At the r2SCANh level, Ba2In2O5 (space group Ima2) shows a calculated lowest direct band-gap energy E_dir of 2.088 eV and a median optical excitation energy of 9.103 eV. In experiments on it, the optical gap is 2.94 eV (at an unstated temperature, by diffuse reflectance spectroscopy, on a polycrystal).

At the DFT-HSE06 level, Pb₂Ba₂Sb₂O (space group I4/mmm) shows a calculated band gap E_g of 0.00 eV.

At the PET-OMat-S (machine-learned potential) level, Sn₄AuCo₂ (space group R-3m) (P = 2.5 GPa) shows an atomic volume of 19.4 A^3/atom.

At the TM level, CoIrVGe (space group P4mm) shows a ΔH_f of -0.21 eV/atom.